DFT results

* CaCr2O8P2 (P-1): r2SCAN+U average volume per atom 12.3 Å^3/atom; vs measured: CaCr2O8P2 (C2/c): volume 12.50 Å³/atom (diffraction)
* AmS3 (P21/m): r2SCAN+rVV10 average volume per atom 23.6 Å^3/atom
* AuRhSc2 (P4/mmm): r²SCAN average volume per atom 18.0 Å^3/atom
* In3PtZr12 (P4/mmm): r²SCAN average volume per atom 21.8 Å^3/atom